[DFT-r2SCAN] RaZnH4 (Pnma, orthorhombic): theoretical spin-orbit-corrected direct band-gap energy = 3.64 eV
[DFT-HSE06] Ba4MgSi2N6 (Fddd, orthorhombic): theoretical minimum direct band gap = 2.72 eV, theoretical Eg (with SOC) = 2.55 eV
[r²SCAN+rVV10] Sr2PbSe3 (Immm): valence-band separation Ev1 − Ev2 = 0.65 eV
[r²SCAN+rVV10] claudetite (As2O3) (P21/c): theoretical band-gap energy = 4.20 eV; vs experiment: band gap 4.0 eV (monoclinic)
[DFT-r2SCAN] Co2Pt (Pnma, orthorhombic): site-resolved magnetic moment (Pt) = 0.34 μB
[DFT-r2SCAN] Zr4ZnAs (P4/mcc, tetragonal): mean ε2 over 800–2500 nm (interband only, no Drude term) = 40
[DFT-r2SCAN] LaMoN3 (P21/m, monoclinic): magnitude of e²qQ/h at the Mo site = 4.09 MHz, highest Mo NQR frequency = 1.22 MHz
[DFT-HSE06] RbZn4As3 (R-3m, rhombohedral): theoretical minimum direct band gap = 0.63 eV, theoretical Eg (with SOC) = 0.52 eV, theoretical spin-orbit-corrected direct band-gap energy = 0.52 eV; vs experiment: RbZn4As3 (P4/mmm): band gap 0.58 eV (polycrystal, Arrhenius fit of intrinsic resistivity above 595 K)